Computed values

Mg2PtAg intermetallic (Fm-3m) by HSE06 (remark: doubtful: it includes the strain energy of another functional's geometry) -> formation energy per atom -0.62 eV per atom
tin molybdenum sulfide (SnMoS4) (Cm), +4.5% biaxial strain in the (100) plane by rVV10 -> longest Mo–X distance (X = first-shell neighbor) 2.549 angstrom, strain along the (100) plane normal -2.722 %
Ti2Ru3IrAl2 intermetallic (P4/mmm) by PBEsol -> min. optical phonon freq. at Γ (imag. as negative) 79.57 cm-1, basal-plane resistivity due to electron-phonon scattering at 300 K 7.363 μΩ·cm, phonon-limited resistivity along the c axis at 300 K 9.856 μΩ·cm, total EPC strength λ 0.159, mean free path of electrons at 300 K 20.81 nm
calcium telluride (CaTe) (P63/mmc) by DD-r2SCANH -> calculated direct gap E_g,dir 3.275 eV
Ga4Al2N3P3 (P3m1) by r2SCAN (remark: without LO-TO splitting) -> highest phonon wavenumber at q = 0 (without LO–TO splitting) 731 cm-1
ZnCN2 (R-3m) by vdW-DF3-opt1 -> volume 10.5 A^3/atom; vs observed: ZnCN2 (I-42d): volume = 13.16 Å³/atom (293 K, diffraction)
magnesium yttrium tin oxide (MgY2SnO6) (R-3) by OFR2 -> directionally averaged hole effective mass (harmonic mean) 1.806 m_e
NaTbO2 (I41/amd) by PBEsol+SOC -> largest local spin magnetic moment μ_spin 5.739 Bohr magnetons, largest magnitude of the atomic orbital moment μ_L 1.312 Bohr magnetons
LaHf2Ga2 intermetallic (I4/mmm) by r2SCAN -> ρ_calc 9.044 g/cm³, mean distance to the closest neighbouring atom 2.818 angstrom, unit-cell edge length a 4.358 angstrom, c-axis lattice parameter 12.29 angstrom, average distance from the Hf site to its 8 nearest neighbors 2.952 angstrom
Ga6P2AsSb3 (P3m1), +3.6% uniaxial strain along [0001] by r2SCAN -> average lateral strain -0.579 %
tin silicide (SnSi3) (Cm), +1.5% biaxial strain in the (001) plane by GFN1-xTB (tight binding) -> energy relative to the unstrained structure 4.105 meV/atom, avg. in-plane stress (+ = tension) 1.804 GPa
Ac2YTl3Te6 (C2/m) by HSE06 -> mixing energy relative to AcTlTe2 and YTlTe2 in the R-3m structure 8.703 meV/atom
molybdenum vanadium carbide (MoVC) (I-42d) by LDA -> volume 11.4 A^3/atom
La5YSnSiC2 (Immm) by PBEsol -> K_0 70 GPa
β-Ge3N4 (P63/m), -1% biaxial strain in the (10-10) plane by PET-OMat-S (machine-learned potential) -> energy relative to the unstrained structure 2.642 meV/atom, avg. in-plane stress (+ = tension) -3.389 GPa
1T-VS2 by HSE12 -> largest local spin magnetic moment μ_spin 1.186 Bohr magnetons
aluminum sulfide (Al2S3) (I41md) by r2SCAN-L -> volume 23.6 A^3/atom
Zr2Nb2Cu intermetallic (I4/mmm) by r2SCAN -> room-temperature resistivity 41.5 μΩ·cm
PtIr2 intermetallic (P-3m1) by r2SCAN -> DOS within ~0.2 eV of E_F 1.137 states/eV per atom, average electron speed at the Fermi level 4.980 10⁵ m/s, G_H 162.0 GPa, Young's modulus (Voigt–Reuss–Hill average) 418.8 GPa, elastic tensor component C11 575.4 GPa, elastic tensor component C12 239.3 GPa
Ba3GeS2O3 (R3m) by HSE06 -> electron effective mass m* 0.44 m_e
Ga5AlP4Sb2 (Pmm2) by PET-OMat-S (machine-learned potential) -> min. optical phonon freq. at Γ (imag. as negative) 50.43 cm-1, isotropic average of the lattice thermal conductivity tensor at 300 K 14.25 W/m·K, isotopically pure lattice thermal conductivity κ_pure at 300 K, averaged over x, y and z 14.51 W/m·K
MgCdSi2As4 (I-4) by LDA -> volume 22.9 A^3/atom
Eu2Bi3 intermetallic (Immm) by PET-OMat-S (machine-learned potential) -> min. optical phonon freq. at Γ (imag. as negative) 37.49 cm-1
Ga3AlP2As2 (Pmm2), at 1 GPa by PBEsol -> calculated band-gap energy 1.10 eV
Al2Sn2Se3S (Fmm2), -1.5% uniaxial strain along [010] by PET-OMat-S (machine-learned potential) -> volume 26.2 A^3/atom
CaCl2-type PtO2, -1.5% uniaxial strain along [001] by PET-OMAD-S+D3(BJ) (machine-learned potential) (remark: without LO-TO splitting) -> highest phonon wavenumber at q = 0 (without LO–TO splitting) 702 cm-1; vs observed: unstrained PtO2 (α, P-3m1): highest zone-centre phonon = 560 cm⁻¹ (Eg, highest of Raman-active modes only, Raman scattering)
Pb4SSe2Te (R3m) by r2SCAN+SOC (remark: doubtful: it includes the strain energy of another functional's geometry) -> formation energy per atom -0.52 eV per atom
MgZnGa6 (P4/mmm) by PBEsol (remark: without LO-TO splitting) -> highest phonon wavenumber at q = 0 (without LO–TO splitting) 234 cm-1
chromium tungsten antimonide (Cr3WSb8) (P422) by PBEsol -> DOS within ~0.4 eV of E_F 0.633 states/eV per atom, spin polarization near the Fermi level 23.35 %, G_H 43.40 GPa, Young's modulus (Voigt–Reuss–Hill average) 112.9 GPa, highest Γ-point phonon frequency of the simulation cell 230.3 cm-1, largest local spin magnetic moment μ_spin 2.894 Bohr magnetons
CsAgCl2 (P4/nmm) by r2SCAN -> min. optical phonon freq. at Γ (imag. as negative) 29.36 cm-1, orientationally averaged electronic relative permittivity ε_r,∞ 2.982, direction-averaged n(0) 1.727, birefringence (n_e − n_o) -0.033
Zr3BN (R-3) by PBEsol (remark: without LO-TO splitting) -> highest phonon wavenumber at q = 0 (without LO–TO splitting) 579 cm-1
SrNb2Au2 (I4/mmm) by HISS -> calculated band-gap energy 0.00 eV